Computed values

Q: What does GFN1-xTB (tight binding) give for Si₅GeN₈ [Pm]?
A: The hole mass (harmonic mean over directions) is 1.848 m_e.

Q: What does HSE06@PBE give for wurtzite SiGe [P6₃mc]?
A: The calculated band gap is 0.97 eV.
Measurements on Si0.5Ge0.5 (alloy, amorphous) find an optical gap of 1.43 eV (film, hydrogenated a-Si,Ge:H, about 50 at.% Ge, magnetron sputtered, Tauc plot).

Q: What does rSCAN give for In₂GaAs₃ [Cc] (remark: doubtful: it includes the strain energy of another functional's geometry)?
A: The energy relative to the Imm2 order is -2.382 meV/atom.

Q: What does PBE give for ZnCdHfGeO₆ [R3]?
A: The volume is 11.4 Å³ per atom.

Task: estimate the PBEsol result for L12 Pt₃Fe (remark: not the ground state; doubtful).
Answer: elastic constant C11 342.7 GPa, Poisson's ratio (Hill average) 0.341 and longitudinal speed of sound in a polycrystal 4.511 km/s

Task: estimate the PET-OMAD-S (machine-learned potential) result for SnPb₄CGe₄ [R3m].
Answer: formation energy 0.56 eV per atom

Q: What does PBEsol give for MnCoGeSi [P2₁] ((001) biaxial strain, ε = +2%)?
A: The volume is 11.9 Å³ per atom.

Q: What does PBE give for Na₄CTe₆O [P6̄2m]?
A: The density is 4.144 g/cm³, the mean distance to the nearest neighbour is 2.493 Å, the lattice constant a is 6.641 Å, the lattice constant c is 9.293 Å and the mean distance from the Na site to its 6 nearest neighbours is 3.237 Å.

Q: What does MACE-MPA-0 (machine-learned potential) give for AuAlTi₂O₆ [Pmm2]?
A: The formation energy is -2.39 eV per atom.

Task: estimate the PET-MAD-S 1.6 (machine-learned potential) result for In₄NPAs₂ [P4̄2m] (under an applied pressure of 2 GPa).
Answer: volume 23.4 Å³ per atom

Q: What does r2SCAN give for HgMnHfF₇ [Cmcm]?
A: The largest spin moment on one atom is 4.600 μB.

Task: estimate the PBE+U result for LiTl2CrF6 [Fm-3m].
Answer: net magnetic moment 0.30 μB per atom

Task: estimate the rev-vdW-DF2 result for HfZr₂TiO₈ [C222] (uniaxially strained by -3% along [100]) (remark: doubtful).
Answer: hole mass (harmonic mean over directions) 3.095 m_e

Task: estimate the CHGNet 0.3.0 (machine-learned potential) result for InAlGa₃Sb₅ [Pm] (uniaxially strained by +2% along [001]).
Answer: energy relative to the unstrained cell 0.489 meV/atom and uniaxial stress, positive in tension 0.315 GPa

Q: What does rev-vdW-DF2 give for ScGe₂SbTe₅ [P3m1] ((0001) biaxial strain, ε = -1%)?
A: The lattice constant a is 4.172 Å, the lattice constant c is 17.20 Å, the density is 6.085 g/cm³, the mean distance to the nearest neighbour is 2.921 Å, the shortest distance from Sb to its first shell of neighbours is 2.965 Å and the longest distance from Sb to its first shell of neighbours is 3.258 Å.

Task: estimate the HSE06@PBE result for Hf2SnSiO8 [I-4m2] (-2% biaxial strain in the (100) plane).
Answer: calculated smallest direct gap 5.396 eV

Task: estimate the HSE06@PBE result for PbAl₂HfO₆ [P4/mmm].
Answer: calculated smallest direct gap 4.121 eV

Q: What does PET-MAD-S 1.6 (machine-learned potential) give for InBBi₂ [R3m]?
A: The volume is 27.6 Å³ per atom.

Task: estimate the r2SCAN result for SnGe4Si [P3m1] (-2.25% biaxial strain in the (11-20) plane).
Answer: energy relative to the unstrained cell 12.09 meV/atom and mean in-plane stress, positive in tension -3.614 GPa

Task: estimate the EAM (force field) result for L10 FeNi ((001) biaxial strain, ε = +1%).
Answer: volume 10.4 Å³ per atom
Experimentally, unstrained FeNi (P4/mmm) has a volume of 11.49 Å³/atom (diffraction).

Q: What does HSE06@PBE give for K₄ZnP₂ [R3̄m] (+1.5% shear, axes [0001] and [11̄00])?
A: The calculated smallest direct gap is 1.686 eV.

Task: estimate the PBE result for Ta₂O₅ (ditantalum pentoxide) [Pmm2] (uniaxially strained by -1.5% along [100]).
Answer: hole mass (harmonic mean over directions) 1.934 m_e, energy relative to the unstrained cell 4.960 meV/atom and uniaxial stress, positive in tension -7.813 GPa

Q: What does MACE-MPA-0 (machine-learned potential) give for HfZr₃N₄ [Pm3̄m] (with the lattice vectors of HfTi₃N₄)?
A: The shear modulus (Hill average) is 183.2 GPa, the Young's modulus (Hill average) is 489.6 GPa, the elastic constant C11 is 1007 GPa, the elastic constant C12 is 244.3 GPa, the elastic constant C44 is 106.6 GPa and the Poisson's ratio (Hill average) is 0.336.

Q: What does HSE06 give for TaVO₅ [Pmn2₁] (with the lattice vectors of TaNbO₅)?
A: The calculated band gap is 3.03 eV.